Calculated properties

ordered In0.5Ga0.5N in P3m1, +4.5% equibiaxial strain in (0001)
functional: GGA-PBEsol
total energy per atom referenced to zero strain: 44.98 meV/atom
average in-plane normal stress (+ tensile, − compressive): 11.30 GPa

CaCd2P2 in P-3m1, +0.8% uniaxial strain along [11-20]
functional: GGA-PBEsol
volume per atom: 21.8 Å³/atom
measured: unstrained CaCd2P2 (P-3m1): volume 22.28 Å³/atom (diffraction)

Ag2Cu2Al in R3m, -1.6% biaxial strain in the (0001) plane
functional: GGA-PBEsol
volume per atom: 14.1 Å³/atom

Li9Sn4 in P6_3/mmc, +1.6% equibiaxial strain in (0001)
functional: PBE+D3
electronic DOS in a window of about ±0.4 eV centered on the Fermi energy: 0.238 states/eV per atom